Compound & Symmetry & Functional & V/N [Å³/atom] & measured \\
\hline
AsF5 & I4/m & PBE+D3(BJ) & 14 & AsF5 (P63/mmc): volume 15.42 Å³/atom (diffraction) \\